DFT results

We ran PBEsol on Cd2TiSnO6 [R3] and found that its length of lattice vector a is 5.380 Å, its unit cell dimension c is 14.88 Å, its crystallographic density Dx is 6.508 g/cm³ and its average nearest-neighbour interatomic distance is 2.025 Å.
We ran LAK on rhombohedral MoNb6N7 [R-3m] and found that its atomic volume is 11.2 Å³ per atom.
We ran PBE on In5P4As [Imm2] and found that its crystallographic density Dx is 4.745 g/cm³, its average nearest-neighbour interatomic distance is 2.589 Å, its length of lattice vector a is 4.247 Å, its unit cell dimension b is 21.23 Å, its unit cell dimension c is 5.999 Å and its mean bond length between the In site and its 4 nearest neighbours is 2.600 Å.
When trigonal In6AsSb5 [P3m1] ((0001) in-plane biaxial strain of +1%) is calculated with PET-OMat-S (machine-learned potential), the strain energy per atom is 1.844 meV/atom and the half-trace of the in-plane stress tensor (compression negative) is 0.817 GPa.
We ran PBE on RuIr [P-6m2] (-0.5% biaxial strain in the (10-10) plane) and found that its calculated energy gap is 0.00 eV.
When rhombohedral Fe4Co3 [R-3m] is calculated with PBE, the atomic volume is 11.5 Å³ per atom.
When HfO2 [Pca21] is calculated with GW (G0W0@PBE), the calculated energy gap is 6.02 eV. Experiment gives HfO2 (phase not stated) a band gap of 5.8 eV (approximate).
When hexagonal HCdOCl [P63mc] is calculated with PBE0@PBE, the calculated direct band gap is 4.610 eV.
When rhombohedral In2Ga2AlN5 [R3m] is calculated with PBEsol, the hole eff. mass (directional harmonic avg.) is 0.277 m_e.
We ran WC on tetragonal AgCo2Ni [P4mm] and found that its electronic DOS in a window of about ±0.2 eV centered on the Fermi energy is 1.047 states/eV per atom, its Fermi velocity averaged over the Fermi surface is 2.851 10⁵ m/s, its spin polarisation in the vicinity of the Fermi level is -65.94 % and its highest spin magnetic moment among all atomic sites is 1.727 μ_B.
We ran r2SCAN on cubic ordered Ge0.125Sn0.875 [P-43m] and found that its ΔEf is 0.02 eV per atom.
We ran PBEsol on monoclinic LaTiTaNbO8 [P2] and found that its atomic volume is 12.4 Å³ per atom.
When zinc-blende HgSe [F-43m] ((001) in-plane biaxial strain of +4.5%) is calculated with PBE, the minimum optical phonon frequency ω_min at the Γ point (imaginary modes negative) is 100.9 cm^-1.
When C14 ZrOs2 ((0001) in-plane biaxial strain of -1.2%) is calculated with r2SCAN, the atomic volume is 16.5 Å³ per atom. In the lab, unstrained ZrOs2 (P63/mmc) shows a volume of 16.57 Å³/atom (diffraction).
We ran GLLB-SC on trigonal GaBN2 [P3m1] and found that its hole eff. mass (directional harmonic avg.) is 0.697 m_e.
When monoclinic ZnSnO2 [P21/m] (pressure: 9 GPa) is calculated with PBE+D3(BJ), the calculated direct band gap is 0.941 eV.
We ran SevenNet-0 (machine-learned potential) on rhombohedral LiNbWO6 [R3] and found that its atomic volume is 12.3 Å³ per atom. Experiment gives LiNbWO6 (P-421m) a volume of 11.29 Å³/atom (diffraction).
We ran LDA on orthorhombic MnCoPdNi [Pmm2] ((001) in-plane biaxial strain of -2%) (remark: doubtful) and found that its strain energy per atom is 10.56 meV/atom and its half-trace of the in-plane stress tensor (compression negative) is -7.140 GPa.
When zinc-blende CdS [F-43m] is calculated with GW (G0W0@PBE), the calculated energy gap is 1.92 eV. When it is measured, the band gap is 2.4 eV (sphalerite).
When Co2RhNiP2 [P-62m] (at 5 GPa) is calculated with PBE, the highest spin magnetic moment among all atomic sites is 0.296 μ_B.
When monoclinic IrPt3Si4 [Pm] is calculated with PET-OMat-S (machine-learned potential), the B0 is 187 GPa.
We ran PBEsol on tetragonal HfNbCN [P4/mmm] and found that its minimum optical phonon frequency ω_min at the Γ point (imaginary modes negative) is 175.0 cm^-1.
We ran r2SCAN on HfTa3C4 [C2/m] (+1% biaxial strain in the (100) plane) and found that its electronic DOS in a window of about ±0.2 eV centered on the Fermi energy is 0.285 states/eV per atom, its strain energy per atom is 4.488 meV/atom and its half-trace of the in-plane stress tensor (compression negative) is 6.259 GPa.
When orthorhombic Hg2Mg2SeSTe2 [Pmm2] is calculated with PET-OMAD-S (machine-learned potential), the minimum optical phonon frequency ω_min at the Γ point (imaginary modes negative) is 15.53 cm^-1.